We ran PET-OMat-S (machine-learned potential) on NaMnF4 (P2_1/c) and found that its V/N is 13.6 Å3/atom. In the lab, NaMnF4 (P21/c) shows a volume of 12.81 Å³/atom (diffraction).

When CuSnO2 (P4mm) is calculated with vdW-DF-cx (remark: doubtful: it relaxed to a cell whose proportions differ from the given one's by over 8%), the V/N is 14.6 Å3/atom.

We ran DFT-PBEsol on bismuth scandate (R3c) and found that its V/N is 13.4 Å3/atom. When BiScO3 (C2) is measured, the volume is 13.73 Å³/atom (diffraction).

We ran PET-OMAD-S (machine-learned potential) on LiAg7 (Fm-3m) (-1.6% uniaxial strain along [110]) and found that its V/N is 16.2 Å3/atom.